First-principles data

We ran MACE-MPA-0 (machine-learned potential) on MgO in Fm-3m and found that its B0 is 148 GPa. Experimentally, it has a bulk modulus of 160.3 GPa (isothermal).
We ran PBE+rVV10L+U on tetragonal K4Na2MnCl8 in I4/mmm and found that its magnetic moment is 0.33 μB/atom.
We ran DFT-r2SCAN on PbMnCl2I2 in P2/m and found that its theoretical energy band gap is 2.59 eV.
When Sr3GaN3 in P63/m is calculated with PET-OMat-S (machine-learned potential), the second-order elastic constant C44 is 38.34 GPa, the Poisson's ratio (Hill) is 0.242, the polycrystalline longitudinal elastic wave velocity vl is 4.937 km s⁻¹, the transverse sound velocity vt of the polycrystalline aggregate is 2.881 km s⁻¹ and the Debye characteristic temperature from elastic data is 352.8 K.
When monoclinic ordered Sn0.5Ge0.5O2 in P2_1/c is calculated with PW91, the theoretical widest band gap in the vicinity of the Fermi level is 0.490 eV and the theoretical energy of the lowest unoccupied state relative to the highest occupied state is 0.490 eV.
We ran DFT-PBE on trigonal ordered Hf0.25Zr0.75N in P-3m1 and found that its near-Fermi-level density of states (DOS, window half-width ≈ 0.4 eV) is 0.255 states/eV per atom.
When a two-dimensional crystal of monoclinic ordered In0.5Ga0.5Se0.5Te0.5 in Cm (1L nanosheet) is calculated with DFT (LDA), the E_vac − E_VBM is 5.68 eV.
We ran DFT-r2SCAN on Hf substituting for Ti (next to 10 Si) in Ti4GeSi7 in C2 (8.33% Hf) and found that its near-Fermi-level density of states (DOS, window half-width ≈ 0.4 eV) is 0.331 states/eV per atom.
We ran DFT-PBE on a (010)-oriented orthorhombic ordered NbW0.5Mo1.5 surface in Cmm2 (9.0 Å thick) (remark: doubtful: it includes the strain energy of another functional's geometry) and found that its E_surf is 2.58 J/m^2.
We ran DFT-PBEsol on orthorhombic YSc3In2N6 in Pmmm and found that its electron effective mass m* is 0.27 mₑ.
When orthorhombic PbZrSn2O8 in Cmm2 is calculated with DFT-PBEsol, the electron effective mass m* is 0.26 mₑ.
We ran DFT-PBEsol on the (001) surface plane of monoclinic gallium niobate (GaNbO4) in C2/m (6.3 Å thick) and found that its E_vac − E_VBM is 6.95 eV.
We ran HSEsol on a two-dimensional crystal of monoclinic HfSSe in P2_1/m (2 monolayers) and found that its theoretical minimum direct band gap is 1.367 eV.
When a (100)-oriented tetragonal NbTiO4 surface in I-4m2 (3.9 Å thick) is calculated with DFT-r2SCAN, the workfunction is 3.84 eV.
When CsCl-type RuTi is calculated with DFT-r2SCAN, the mean atomic volume is 14.5 Å3/atom. Measurements on it find a volume of 14.47 Å³/atom (diffraction).
When a two-dimensional crystal of gallium selenide (GaSe) is calculated with HSE06@PBE, the conduction band minimum below the vacuum level is 3.26 eV.
We ran AM05 on monoclinic ordered PbSe0.125Te0.875 in C2/m and found that its theoretical widest band gap in the vicinity of the Fermi level is 0.744 eV and its theoretical energy of the lowest unoccupied state relative to the highest occupied state is 0.744 eV.
We ran HSE06@PBE on NaBiS2 in R-3m and found that its theoretical energy band gap is 2.13 eV. Experiment gives NaBiS2 (alloy, Fm-3m) a band gap of 1.4 eV (nanostructure, optical absorption).
We ran DFT-PBEsol on the V(Hf)[0] defect in rhombohedral BaHfAl4 in R3m (biaxially strained by +1% in the (111) plane, supercell of 24 atoms, pure-element chemical potentials) (remark: doubtful: it includes the strain energy of another functional's geometry) and found that its defect formation enthalpy ΔHf is -0.01 eV.
We ran DFT-PBEsol on trigonal PtSeTe in P3m1 and found that its cell length a is 3.913 Å and its unit cell dimension c is 4.953 Å.
We ran DFT-PBE on the (101) surface plane of tetragonal cupric oxide (CuO) in P4_2/mmc (10.1 Å thick) and found that its E_surf is 0.79 J/m^2.
We ran DFT-PBE on a (0001)-oriented α-alumina surface (8.7 Å thick) and found that its E_vac − E_VBM is 6.50 eV.
We ran DFT-PBEsol on tetragonal aluminum arsenate (AlAsO4) in I-4 and found that its mean atomic volume is 16.5 Å3/atom. In the lab, AlAsO4 (P3121) shows a volume of 13.66 Å³/atom (diffraction).
We ran DFT-PBE on cubic ordered HgTe0.75Se0.25 in P-43m and found that its maximum zone-centre vibrational frequency of the computational cell is 135.7 1/cm and its mixing energy relative to HgTe and HgSe in the F-43m structure is 7.827 meV atom⁻¹.